With DFT-PBEsol, we obtain for a neutral Ti vacancy in half-Heusler TiCoAs [F-43m] (24-atom cell) a mean outward shift of the defect site's first shell of neighbours of -0.042 Å and a largest shift of a host atom of 0.042 Å.
Calculations on Mo₃CrN₄ (molybdenum chromium nitride) [P3̄m1] with DFT (r2SCAN) yield a density of states within about 0.4 eV of the Fermi level of 0.477 states/eV per atom.
Calculations on a nanosheet of ScSbSTe₂ [R3m] (layer count 2) with DFT (LDA) yield a work function of 3.32 eV.
Calculations on the Sr-La-In compound Sr₂LaIn [Fm3̄m] with RPBE yield a volume of 40.2 Å³/atom.
With PBE+D3, we obtain for a nanosheet of 1T-SnSe₂ [P3̄m1] (layer count 2) an electron affinity of 5.40 eV. Experiment gives SnSe2 (P-3m1) an electron affinity of 5.18 eV (n-type).
With DFT-PBE, we obtain for Zn₄SeTe₃ [R3m] a computed widest gap near the Fermi level of 0.639 eV and a computed gap between filled and empty levels of 0.639 eV.
With HSE06@PBE, we obtain for a (112̄0) slab of MgGeN₂ [R3m] (8.0-Å-thick slab) a computed smallest direct gap of 1.881 eV. Experimentally, MgGeN2 (Pna21) has a band gap of 4.28 eV (film, optical transmittance).
With PET-OMat-S (machine-learned potential), we obtain for neutral interstitial Li in WMoSe₃Te [P3m1] (24-atom cell, μi = μi(pure element)) (remark: doubtful: it includes the strain energy of another functional's geometry) a defect formation energy of -0.26 eV.
With GLLB-SC, we obtain for the (110) surface of BN [F-43m] (10.3 Å film) a computed band gap of 4.82 eV. Experimentally, bulk BN (cubic, F-43m) has a band gap of 6.0 eV (uncertainty 0.5 eV, X-ray emission spectra).
With SCAN, we obtain for a Mg dopant on an In site (next to 1 As and 3 Sb) in In₃AsSb₂ [P3m1] (on 1 of 12 sublattice sites) a density of states within about 0.4 eV of the Fermi level of 0.145 states/eV per atom.
With DFT-PBE, we obtain for a neutral Zr vacancy in HfZrO4 [Pc] (24-atom cell) (remark: doubtful) a net spin moment of the cell of 4 μB and a largest spin moment on one atom of 0.727 μB.
Calculations on O substituting for N (next to 6 Zr) in Zr2NbN3 [P-3m1] (1 in 12) with DFT-PBE yield a density of states within about 0.4 eV of the Fermi level of 0.367 states/eV per atom.
Calculations on a (112̄0) slab of δ-WN [P6̄m2] (8.6-Å-thick slab) with DFT-PBE yield a surface energy of 1.66 J/m2.
Calculations on Hf₃Ti₂N₅ (hafnium titanium nitride) [C2/m] with DFT-PBEsol yield a density of states within about 0.4 eV of the Fermi level of 0.382 states/eV per atom.
Calculations on Hf₂VN₃ (hafnium vanadium nitride) [P3̄m1] with DFT (r2SCAN) yield a lattice constant a of 3.146 Å and a lattice constant c of 14.92 Å.
With DFT-PBE, we obtain for a (101̄0) slab of GaSb (gallium antimonide) (ca. 8 Å thick) an ionization energy of 4.53 eV.
Calculations on a sheet of Sn4SSe2Te [Pm] (2 layers) with RPBE yield a computed band gap of 0.55 eV.
With PBE+D3(BJ), we obtain for a neutral Se vacancy (site 2 of 2) in Sn4S5Se3 [Cm] (24-atom cell, from the pure elements) a defect formation energy of 1.51 eV.
With DFT-PBEsol, we obtain for the (110) surface of Hf3C2N [I4/mmm] (6.9 Å film) a surface energy of 1.88 J/m2.
Calculations on Fe5CoRhPd3 [P4mm] with DFT-PBE yield a net moment of 1.79 μB/atom.
Calculations on CdAl2S2O2 [Imma] with DFT (r2SCAN) (remark: doubtful: the cell and its end members may not have kept one structure) yield an energy of mixing from CdAl2O4 and CdAl2S4 in the Fd-3m structure of 212.6 meV/atom.
With optB88-vdW, we obtain for Ta substituting for Ti in Ti2CuZnSi4 [P-4m2] (12.5% Ta) a density of states within about 0.4 eV of the Fermi level of 0.229 states/eV per atom.
Calculations on a nanosheet of MoSSe [Cm] (layer count 3) with HSE06@PBE yield a computed band gap of 1.44 eV. Measurements on MoSSe (P3m1) find an optical gap of 1.78 eV (film, 1 layer, 0 K, photoluminescence of the neutral exciton).
Calculations on a nanosheet of Sb₂SeTe₂ [R3m] (layer count 3) with PBE+D3(BJ) (remark: doubtful) yield an ionization energy of 5.27 eV.
With DFT-PBEsol, we obtain for a (100) slab of Sc₂InN₃ (scandium indium nitride) [C2/m] (14.4-Å-thick slab) a mean distance to the nearest neighbour of 2.182 Å, a distance between the film's outermost nuclei of 12.89 Å and a shortest distance between two atoms of 2.057 Å.
Calculations on a Br dopant on an I site in a sheet of Sc₂PCl₂I (on 1 of 4 sublattice sites) with DFT-PBEsol yield an ionization energy of 4.65 eV.
With PBE+rVV10L, we obtain for Sc4PdPtCd2Zn4 [Cm] a computed band gap of 0.00 eV.
With DFT-PBE, we obtain for a (110) slab of AgSe (silver selenide) [F4̄3m] (14.8-Å-thick slab) a surface energy of 0.25 J/m2.
With DFT-PBEsol, we obtain for a (100) slab of Zr₂CN [P4/nmm] (9.8-Å-thick slab) a surface energy of 3.27 J/m2.
With PBE+D3(BJ), we obtain for a Cl dopant on a S site (next to 4 Cd) in Cd₅ZnS₃Se₃ [P3m1] (on 1 of 9 sublattice sites) (remark: doubtful: it includes the strain energy of another functional's geometry) a substitution energy of 0.57 eV.
Calculations on a Te dopant on a Sb site in In₂AlAs₂Sb [P3m1] (on 1 of 4 sublattice sites) with DFT-PBEsol yield a lattice constant a of 4.326 Å, a lattice constant c of 10.62 Å, a mean distance from the doped site to its 4 nearest neighbours of 2.876 Å and a change in volume per atom of 1.038 %.
Calculations on a F dopant on an O site (6-fold site) in Mg₂H₂O₃ [P3̄m1] (on 1 of 12 sublattice sites) with r²SCAN+D3(BJ) yield a lattice constant a of 3.064 Å, a lattice constant c of 8.796 Å, a mean distance from the doped site to its 6 nearest neighbours of 2.251 Å and a change in volume per atom of 24.34 %.